According to HSE06, AgCoO₂ (silver cobalt oxide) in R-3m has a calculated Eg of 2.67 eV.
At the PBEsol level, Si₅C₃Ge₂ in R3m (pressure: 1.5 GPa) shows a mean atomic volume of 15.1 Å³/atom.
According to PET-OMAD-S+D3(BJ) (machine-learned potential), WMoS₃Te in P3m1 (+1.5% equibiaxial strain in (0001)) has a mean atomic volume of 18.3 Å³/atom.
At the PET-OMat-S+D3(BJ) (machine-learned potential) level, CuBr-IV in P4/nmm (+1.5% biaxial strain in the (001) plane) shows a mean atomic volume of 20.7 Å³/atom. When unstrained CuBr (F-43m) is measured, the volume is 23.03 Å³/atom (diffraction).
At the PBEsol level, YScGa₄N₆ in Cm (+1.6% equibiaxial strain in (100)) shows a hole effective mass mh* harmonically averaged over directions of 1.333 m_e, a ΔE vs. the undeformed cell of 4.332 meV atom⁻¹ and a half-trace of the in-plane stress tensor (compression negative) of 3.487 GPa.
At the PBEsol level, Y₂Sc₂GaN₅ in R3m (-3% equibiaxial strain in (0001)) shows a mean atomic volume of 11.5 Å³/atom.
At the GLLB-SC level, Na2PtO6 in R-3 (at 3 GPa) shows a calculated smallest direct gap of 2.523 eV.
At the SevenNet-0 (machine-learned potential) level, SnSi3O8 in C2 (remark: without LO-TO splitting) shows a top zone-centre optical mode of 1144 cm⁻¹.
At the LDA+U level, β-Cu2P2O7 in C2/m shows a magnetic moment of 0.18 μB per atom.
At the PBEsol level, a two-dimensional structure of InS (indium monosulfide) shows an E_vac − E_VBM of 6.55 eV.
According to LDA, Mg₂Sc₂AlGaO₈ in Pm (uniaxially strained by -0.8% along [100]) has a mean atomic volume of 10.7 Å³/atom.
At the LDA level, MnFePt₆ in P4/mmm shows a magnetic moment of 1.04 μB per atom.
At the r2SCAN+D3(BJ) level, Cd₄Zn₂S₅Te in P3m1 shows a formation energy of -0.81 eV per atom.
At the PBEsol level, LiAgF4 in P21/c (+3% uniaxial strain along [100]) shows a mean atomic volume of 13.5 Å³/atom.
At the r2SCAN level, KAu₃S₂ in C2/m (uniaxially strained by +0.75% along [001]) shows a calculated Eg of 1.51 eV.
At the WC level, ZnSiN₂ (zinc silicon nitride) in R-3m shows an electron effective mass of 0.43 m_e.
According to PBEsol, Co4B3 in C2/c (-3% uniaxial strain along [010]) has a mean atomic volume of 7.9 Å³/atom.
At the optB88-vdW level, NbPCl in P3m1 shows a DOS within ~0.2 eV of EF of 0.942 states/eV per atom and an average vF of 2.497 10⁵ m/s.
According to SevenNet-l3i5 (machine-learned potential), TiSiO₄ (titanium orthosilicate) in F-43m (remark: without LO-TO splitting) has a top zone-centre optical mode of 1031 cm⁻¹.
At the HSE06 level, a two-dimensional structure of SnGeBi₄Te₈ shows a calculated Eg of 0.38 eV.
At the GFN1-xTB (tight binding) level, Ti₅C₂N₃ in I4/mmm (uniaxially strained by +1.5% along [001]) shows a mean atomic volume of 9.5 Å³/atom.
According to HSE06@PBE, In₃P₂As in P3m1 has a calculated smallest direct gap of 0.804 eV.
According to PBE+D3(BJ), In₈Te₂Se₃S₃ in P3m1 (uniaxially strained by +1.6% along [1-100]) has a ΔE vs. the undeformed cell of 1.216 meV atom⁻¹ and a stress along the uniaxial loading direction (positive for tension) of 0.831 GPa.
According to PET-OMat-S (machine-learned potential), YScAlN₃ in P3m1 has a C44 of 109.4 GPa, a ν (Hill average) of 0.261, a longitudinal sound speed in the polycrystalline material of 8.190 km/s, a vt (polycrystal) of 4.660 km/s and a Debye temperature from elastic wave velocities of 682.5 K.
At the PBE+D3(BJ) level, Bi₂Ga₂Al₂S₉ in Pbam shows a hole effective mass mh* harmonically averaged over directions of 1.954 m_e.
At the PBEsol level, a two-dimensional structure of VSe₂ (vanadium diselenide) shows a spin polarisation of the electronic states near the Fermi level of -8.94 % and an average two-dimensional elastic modulus E2D of 77.54 N/m.
According to PET-OMat-S (machine-learned potential), Hf3Ni2Si3 in Cmcm (+1.5% biaxial strain in the (001) plane) has a mean atomic volume of 15.6 Å³/atom. When unstrained Hf3Ni2Si3 (Cmcm) is measured, the volume is 15.35 Å³/atom (diffraction).
At the revPBE+D3(BJ) level, NaLi₆BiO₆ in R-3m shows a calculated smallest direct gap of 1.510 eV.
According to MACE-MPA-0 (machine-learned potential), YNbO4 in Cmmm has a GH of 68.53 GPa, a Hill-averaged Young's modulus of 180.0 GPa, a ν (Hill average) of 0.313, a longitudinal sound speed in the polycrystalline material of 7.143 km/s, a vt (polycrystal) of 3.724 km/s and a Debye temperature from elastic wave velocities of 517.6 K.
At the WC level, Au₂V₃S₆Te in P-62m (remark: doubtful: the average over energy may be far from the value at the Fermi level itself, and can even change the other way) shows a DOS within ~0.4 eV of EF of 0.425 states/eV per atom.
At the r2SCAN+rVV10 level, Sr₃HfMn₂O₉ in P4mm (remark: doubtful: it includes the strain energy of another functional's geometry) shows a formation energy of -3.03 eV per atom.
At the PBE level, Co₃NiSi₈ in Cmmm (uniaxially strained by +1.5% along [100]) shows a mean atomic volume of 13.0 Å³/atom.